According to SevenNet-0+D3(BJ) (machine-learned potential), CrF2 (chromium fluoride) (#14) (ε_[100] = +2.25%, uniaxial) (remark: doubtful: it relaxed to a cell whose proportions differ from the given one's by over 8%) has a volume of 13.0 Å³/atom. As measured, unstrained CrF2 (P21/c) has a volume of 12.96 Å³/atom (diffraction). According to PET-OMat-S (machine-learned potential), intermetallic Cu7Co (#47) has a volume of 11.7 Å³/atom. According to SCAN, Li2CdSi (lithium cadmium silicide) (#187) has a volume of 18.0 Å³/atom. According to PBEsol, YInSc8Ga2N12 (#12) has a volume of 11.3 Å³/atom. According to r2SCAN+D3(BJ), Td-WTe2 (ε_[010] = +2%, uniaxial) has a volume of 26.3 Å³/atom. At the PBEsol level, Ta8CN7 (Pm) shows a volume of 12.8 Å³/atom. According to PET-OMat-S (machine-learned potential), intermetallic Ru5Cu2Al7 (#123) ((001) biaxial strain, ε = +2.4%) has a volume of 13.9 Å³/atom. At the rVV10 level, Sc2Ge2Se2S3 (P3m1) (+0.5% biaxial strain in the (0001) plane) shows a volume of 22.7 Å³/atom. According to r2SCAN+rVV10, paraelectric SbSI (#62) (ε_[010] = -1.2%, uniaxial) has a volume of 30.0 Å³/atom. As measured, unstrained SbSI (Pnma) has a volume of 29.49 Å³/atom (diffraction). According to PBEsol, MnTi2O4 (manganese titanium oxide) (#227) (ε_[001] = +1%, uniaxial) has a volume of 10.9 Å³/atom. According to r2SCAN, BaSi (barium silicide) (#63) (at 0.5 GPa) has a volume of 31.4 Å³/atom. In the lab, BaSi (Cmcm) at ambient pressure shows a volume of 30.97 Å³/atom (diffraction). According to PBEsol, PbCdSe2 (lead cadmium selenide) (#156) (at 2 GPa) has a volume of 31.9 Å³/atom. At the PET-OMat-S (machine-learned potential) level, ordered In0.25Ga0.75P0.75As0.25 (#8) ((001) biaxial strain, ε = -3%) shows a volume of 22.0 Å³/atom. At the r2SCAN level, YScInN3 (yttrium scandium indium nitride) (#12) (at 8 GPa) shows a volume of 12.5 Å³/atom. At the PET-MAD-S 1.6 (machine-learned potential) level, delta-MoN (#186) shows a volume of 10.1 Å³/atom. In the lab, it shows a volume of 10.01 Å³/atom (diffraction). According to PBE+D3(BJ), ordered Ga0.5Al0.5N (#156) has a volume of 11.0 Å³/atom. At the PBE level, ordered Si0.125Ge0.875 (#25) ((001) biaxial strain, ε = +1%) shows a volume of 23.8 Å³/atom. According to CHGNet 0.3.0 (machine-learned potential), FeNi3 (I4/mmm) has a volume of 11.0 Å³/atom. Experiment gives FeNi3 (Pm-3m) a volume of 11.14 Å³/atom (diffraction). According to AM05, intermetallic Ti3Mn3Sn2 (#187) has a volume of 15.3 Å³/atom. According to MACE-MPA-0 (machine-learned potential), cubic perovskite CaZrO3 has a volume of 14.4 Å³/atom. Experiment gives it a volume of 12.99 Å³/atom (diffraction). At the PBEsol level, hedenbergite (CaFeSi2O6) ((100) biaxial strain, ε = -2%) shows a volume of 10.8 Å³/atom. As measured, unstrained CaFeSi2O6 (C2/c) has a volume of 11.23 Å³/atom (100 K, diffraction). At the PET-OMat-S (machine-learned potential) level, PdCrO2 (palladium chromium oxide) (#12) (remark: doubtful) shows a volume of 11.9 Å³/atom. At the PBE level, intermetallic AuNiSn2 (#187) ((0001) biaxial strain, ε = -1.2%) shows a volume of 20.1 Å³/atom. At the PET-OMat-S (machine-learned potential) level, SnSi11 (tin silicide) (#21) (at 12 GPa) shows a volume of 14.8 Å³/atom. According to PBE, Zn4HgSnS6 (P-3m1) has a volume of 18.7 Å³/atom. According to PBEsol, A15 V3Ga has a volume of 13.3 Å³/atom. At the PBE level, ordered Ge0.5Si2.5N4 (#6) (ε_[010] = +2%, uniaxial) shows a volume of 11.1 Å³/atom. At the MACE-MPA-0 (machine-learned potential) level, CdSTe4 (#31) shows a volume of 32.8 Å³/atom. According to PBEsol, Zn3O4 (zinc oxide) (#227) ((111) biaxial strain, ε = -1.2%) has a volume of 10.5 Å³/atom. At the PBE level, ordered In0.8Ga0.2P0.2As0.8 (#107) (ε_[100] = -3%, uniaxial) shows a volume of 22.3 Å³/atom. At the r2SCAN level, ordered Ta1.5Nb1.5CN2 (#8) (at 2.5 GPa) shows a volume of 10.7 Å³/atom. According to MACE-MPA-0 (machine-learned potential), intermetallic Ni3Pt (#44) has a volume of 12.3 Å³/atom.